r2SCAN+U gives V2Mo3O14 (P2/c) a static dielectric constant of 112.
PBEsol, at 300 K with vibrations predicts that KNa4Ca4(AsO4)4F (I-4) has a volume at 300 K with vibrations by PBEsol of 13.63 Å³ per atom.
PBE0 gives TaLuRa2O6 (Fm-3m, No. 225) a formation energy of -3.2 eV per atom.
r²SCAN predicts that Ba2YAlO5 (P21/c) has a magnetic moment of 0.0 μB per atom.
r2SCAN+rVV10 gives wurtzite cadmium selenide (P63mc, No. 186) a magnetic moment of 0.0 μB per atom.
r2SCAN+U predicts that V2TiO7 (Pna21, No. 33) has a bulk modulus of 38 GPa.
r2SCAN+rVV10 predicts that Au2Al3 (P-3m1) has a magnetic moment of 0.0 μB per atom.
HSE gives silver aluminium selenide (P212121, No. 19) a theoretical band gap of 2.5 eV. Measurements on AgAlSe2 (chalcopyrite, I-42d) find a band gap of 2.55 eV.
r2SCAN+U gives Ti2NbO6 (C2/m) a formation energy of -3.1 eV per atom.
Boltzmann equation in the hybrid HSE06, with Ni's mass set to 195 gives GaInNi2Ta2 (P-4m2, No. 115) (temperature: 300, mass of: Ni, mass: 195.0) a mean lattice thermal conductivity at 300 K by the Boltzmann equation in HSE06, with one element's mass changed of 12.95 W/(m K), a lattice thermal conductivity in its best direction at 300 K by the Boltzmann equation in HSE06, with one element's mass changed of 13.72 W/(m K), a lattice thermal conductivity in its worst direction at 300 K by the Boltzmann equation in HSE06, with one element's mass changed of 11.39 W/(m K), a ratio of the best direction's lattice thermal conductivity to the worst's at 300 K by the Boltzmann equation in HSE06, with one element's mass changed of 1.20, a mean lattice thermal conductivity with one isotope of each element at 300 K by the Boltzmann equation in HSE06, with one element's mass changed of 13.56 W/(m K) and a mean width of the phonons, as a share of their frequency, at 300 K by the Boltzmann equation in HSE06, with one element's mass changed of 0.50 %.
r²SCAN gives the (331) surface of YMgZn2 (Fm-3m) a work function of 3.8 eV.
HSEsol predicts that ScCu2NaB2S6 (P-3, No. 147) has a volume of 19 Å³ per atom.
r²SCAN predicts that D03 trimanganese silicide has a largest atomic moment of 3.08 μB, a magnetisation of 0.26 T, a size of the spin polarisation at Fermi level of 100 % and a lead of parallel spins over the best other order of -124 meV per magnetic atom. Experimentally, it has an ordered moment of 1.72 μB (single crystal, for Mn, single-crystal neutron diffraction).
r²SCAN predicts that a (001)-oriented Sc2LiF7 surface (I-4m2, No. 119) has an ionization energy of 8.4 eV.
r²SCAN gives Fe5O8 (R-3m, No. 166) a volume of 11 Å³ per atom.
r2SCANh predicts that lutetium pyrogermanate (Fdd2, No. 43) has a magnetic moment of 0.0 μB per atom.
r2SCAN with spin-orbit coupling predicts that BiCO3 (R3m) has a spin splitting at the valence edge in r2SCAN of 47 meV, a spin splitting at the conduction edge in r2SCAN of 91 meV, a linear coefficient of the conduction edge's spin splitting in r2SCAN of 0.65 eV Å, a share of Rashba's pattern in the conduction edge's spins in r2SCAN of 84 % and a share of the conduction edge's spins on one axis in r2SCAN of 61 %.
r2SCAN+rVV10 predicts that Pb2Se11 (P1, No. 1) has a shear modulus of 9 GPa and a Young's modulus of 24 GPa.
G0W0 with spin-orbit coupling predicts that PtRb2 (Fm-3m, No. 225) has a theoretical band gap of 2.5 eV.
r²SCAN gives a (111)-oriented Hf3Ge surface (P42/n, No. 86) a work function of 4.0 eV.
HSE predicts that wurtzite-derived Zn2PN3 has a theoretical least direct gap of 4.97 eV, a density of 5.38 g/cm³ and an energy above competing phases of -177 meV/atom.
r²SCAN gives the (100) surface of MgAl2O4 spinel (Fd-3m) a surface energy of 1.4 J/m². Experiment gives MgAl2O4 (spinel, Fd-3m) a mean surface energy of 1.8 J/m² (surface enthalpy, average over faces, derived indirectly, oxide melt solution calorimetry).
AMSET without the carriers' screening of phonons (r2SCAN's bands fitted to HSE06's, without spin-orbit coupling) gives ruthenium tetraphosphide (P41212, No. 92) (temperature: 600, bands: hse06, carriers: holes, doping: 19) a Seebeck coefficient with 10¹⁹ holes per cm³ at 600 K by AMSET of 502 μV/K, a peak power factor with holes at 600 K by AMSET of 82.2 μW/(cm K²), a peak power factor with holes at 600 K by AMSET along the best axis of 90.8 μW/(cm K²), a ratio of the best axis's peak power factor with holes at 600 K by AMSET to the worst axis's at that doping of 1.4 and a peak figure of merit with holes at 600 K for an assumed lattice of 2.00.
HSE predicts that Sn4BiPTe4 (Pnma, No. 62) has a theoretical least direct gap of 0.33 eV.